Computed values

PW91 predicts that the (11-20) hexagonal-diamond Ge surface [P6₃/mmc] (6.0 Å slab, dangling bonds saturated with H) has an electron affinity χ of 3.01 eV. PBEsol predicts that Mo substituting for Ta in TaNbO5 [P21/m] (1 in 4) has a unit-cell edge length a of 3.826 Å, a lattice constant b of 7.693 Å, a lattice constant c of 6.765 Å, a mean dopant-site bond length (CN = 6) of 1.944 Å and a ΔV_atom/V_atom of -0.735 %. PET-MAD-S 1.6 (machine-learned potential) predicts that Sc on the Zr site in HfN₃NbZr [C2] (1/5 substitution) has a substitutional energy of -1.10 eV. r²SCAN+rVV10 predicts that neutral S on the Ga site in a sheet of GaS (36-atom supercell) (remark: doubtful) has a net magnetic moment of the simulation cell (spin only) of 1 μB. PBEsol predicts that the (110) GeSn surface [F-43m] (4.3 Å slab, dangling bonds saturated with H) has a film thickness t between the outermost non-hydrogen atom centers of 2.102 Å and a minimum interatomic distance excluding H atoms of 2.607 Å. PBEsol predicts that the (110) B1 HLi surface (film 12.6 angstroms in thickness) (remark: doubtful) has a geometric slab thickness excluding atomic radii of 11.19 Å and a shortest interatomic distance d_min of 1.879 Å. LDA gives Al₇Mg [P-6m2] (remark: doubtful: it includes the strain energy of another functional's geometry) an enthalpy of mixing ΔH_mix with respect to pure P63/mmc magnesium and P63/mmc aluminum of 3.965 meV per atom. HSE06@PBE predicts that the (100) CdHgS₂ surface [Pmn2₁] (film 6.2 angstroms in thickness) has a calculated direct band gap of 2.546 eV. SevenNet-0 (machine-learned potential) predicts that the (111) surface of AuSn2 [Fm-3m] (15.4 Å film) has a surface energy σ of 0.25 J/m^2. r²SCAN predicts that the (001) GaS₈V₄ surface [F-43m] (film 14.4 angstroms in thickness) has a magnetization M of 0.38 μ_B/atom. PBEsol gives As₂MnO₆ [P-31m] a highest spin moment of any atom of 4.175 μB. PBE predicts that Nb [Im-3m] has a unit-cell edge length a of 3.308 Å, a density of 8.525 g/cm³, a mean nearest-neighbour distance of 2.865 Å and a shortest interatomic distance d_min of 2.865 Å. Experiment gives Nb (Im-3m) a = 3.3 Å (bcc, 293 K) and a density of 8.55 g/cm³ (annealed sheet). PBEsol predicts that the (001) Co₂Ge₃Hf₃ surface [Cmcm] (film 13.2 angstroms in thickness) has an electron work function of 4.53 eV. PBEsol predicts that Ti2Mo2CN [I-4m2] has a calculated band gap of 0.00 eV. r²SCAN+D3(BJ) predicts that alpha-Na₃PS₄ has a me* of 0.64 m_0. r²SCAN predicts that AsO₆PbSb [P312] has a directional harmonic mean hole mass ⟨1/mh*⟩⁻¹ of 0.662 m_0. LDA gives a neutral missing Sb atom in AlAs₂In₂Sb [P3m1] (24-atom supercell) (remark: doubtful) a net magnetic moment of the simulation cell (spin only) of 0.000 μB and a highest spin moment of any atom of 0.000 μB. PBE gives the (100) Ge₃Sn₂ surface [C2/m] (12.5 Å slab, dangling bonds saturated with H) a film thickness t between the outermost non-hydrogen atom centers of 11.38 Å and a minimum interatomic distance excluding H atoms of 2.474 Å. PBE predicts that a neutral missing Hf atom (next to 6 C) in C₃Hf₄N [Pm-3m] (32-atom simulation cell, with respect to the elemental phases) has an E_form of 8.10 eV. PBE gives neutral vanadium on the P site (site 2 of 4) in O₁₄P₄TiV [P1] (40-atom simulation cell, with respect to the elemental phases) an E_form of -0.27 eV. r²SCAN+rVV10 predicts that the (100) Co₂Ge₂Y surface [I4/mmm] (film 7.8 angstroms in thickness) has an electron work function of 4.35 eV. PBEsol predicts that Hf substituting for Y in YCuZnP2 [P3m1] (1 in 6) has a calculated energy gap between occupied and unoccupied states of 0.000 eV. PBEsol predicts that a neutral missing Se atom in MoSe₂Te₂W [P-6m2] (24-atom simulation cell, with respect to the elemental phases) (remark: doubtful: it includes the strain energy of another functional's geometry) has an E_form of 3.49 eV. PBEsol gives Zn on the Ga site (site 2 of 2) in Ga₂InO₆Sc [R3] (doped with 25% zinc) a net magnetic moment of the simulation cell (spin only) of 1 μB and a highest spin moment of any atom of 0.113 μB. r²SCAN gives Bi substituting for Te (next to 3 Cd and 3 Mg) in CdMg4SeTe4 [R-3m] (1 in 12) a unit-cell edge length a of 4.145 Å, a lattice constant c of 51.76 Å, a mean dopant-site bond length (CN = 6) of 3.041 Å and a ΔV_atom/V_atom of 0.479 %. PET-OMAD-S (machine-learned potential) gives a neutral Si vacancy (site 1 of 3) in SnSi5Ge6 [Pmm2] (24-atom cell, from the pure elements) an E_form of 2.14 eV. WC predicts that the (11-20) Hg₂La surface [P6/mmm] (film 12.5 angstroms in thickness) has a density of electronic states g(E) within roughly 0.2 eV on either side of the Fermi level of 0.860 states/eV per atom. PBEsol gives the (11-20) AgBrClCu surface [P3m1] (film 4.0 angstroms in thickness) a mean nearest-neighbour distance of 2.299 Å, a geometric slab thickness excluding atomic radii of 2.473 Å and a shortest interatomic distance d_min of 2.200 Å. PBE+D3 predicts that a two-dimensional crystal of BiSbSeTe₂ [R3m] (1 ML) (remark: doubtful) has an electron affinity χ of 4.33 eV. PBE gives KMgSb [P4/nmm] a unit-cell edge length a of 4.842 Å, a lattice constant c of 8.342 Å, a density of 3.145 g/cm³, a mean nearest-neighbour distance of 3.178 Å and a shortest interatomic distance d_min of 2.944 Å. In experiments on it, a = 4.812, c = 8.202 Å. PBEsol gives Ta on the W site (site 1 of 3) in MoO₁₂W₃ [P4] (1/6 substitution) a substitutional energy of -0.25 eV. SevenNet-l3i5 (machine-learned potential) predicts that SnSiO4 [C2221] has a softest optical mode frequency at q = 0 (negative if unstable) of 50.34 cm^-1.